DFT results

[PBE] TiZr2Al (R-3m), under uniaxial strain of -1.6% in the [11-20] direction: calculated band gap = 0.00 eV
[PBEsol] Tl2CS (R-3m), on the lattice of In2CS: density of states at the Fermi level = 0.467 states/eV per atom, mean Fermi velocity = 7.336 10⁵ m/s
[r2SCAN] NbWAl10 (R-3), under uniaxial strain of -2% in the [0001] direction: mean transverse strain = 0.465 %
[PET-MAD-S 1.6 (machine-learned potential)] CsKPtCl3Br3 (R3m), cell parameters taken from CsRbPtCl3Br3: bulk modulus = 11 GPa
[PBEsol] CoPd2Si6 (P-3m1): density of states within about 0.2 eV of the Fermi level = 0.202 states/eV per atom
[PBE+D3(BJ)] K2Na2OCl2 (I4/mmm) (remark: doubtful): hole mass (harmonic mean over directions) = 1.516 m_e
[PET-OMat-S (machine-learned potential)] Ru4SiGe3 (R3): bulk modulus = 172 GPa
[PBEsol] HfNiSi2 (P4/mmm): volume = 13.9 Å³ per atom
[PBE] Sc5In2N7 (C2/m), C2/m order with 33% unlike pairs: formation energy = -1.23 eV per atom
[PBEsol] CsK (Pm-3m), -3% biaxial strain in the (001) plane: density of states within about 0.2 eV of the Fermi level = 0.960 states/eV per atom, mean Fermi velocity = 4.355 10⁵ m/s, energy relative to the unstrained cell = -0.528 meV/atom, mean in-plane stress, positive in tension = 0.010 GPa
[PBE] Y2AlP3 (P-6m2) (remark: doubtful: it includes the strain energy of another functional's geometry): formation energy = -1.01 eV per atom
[PET-OMAD-S+D3(BJ) (machine-learned potential)] W4S5Se3 (Pm): volume = 17.4 Å³ per atom
[rev-vdW-DF2] MnBi2P2I2 (R-3m), -0.5% (0001) biaxial strain: lattice constant a = 4.028 Å, lattice constant c = 41.07 Å, density = 6.810 g/cm³, mean distance to the nearest neighbour = 2.881 Å, shortest distance from P to its first shell of neighbours = 2.676 Å, longest distance from P to its first shell of neighbours = 2.832 Å
[PET-OMat-S (machine-learned potential)] MnZn (Pm-3m): volume = 13.6 Å³ per atom [experiment: volume 14.47 Å³/atom (diffraction)]
[PET-MAD-S 1.6 (machine-learned potential)] PbCdSe2 (Pmn21): shear modulus (Hill average) = 10.66 GPa, Young's modulus (Hill average) = 26.88 GPa, Poisson's ratio (Hill average) = 0.261, longitudinal speed of sound in a polycrystal = 2.171 km/s, transverse speed of sound in a polycrystal = 1.234 km/s, elastic Debye temperature = 134.0 K
[WC] Hg4Te3S (Cmmm): density of states within about 0.4 eV of the Fermi level = 0.519 states/eV per atom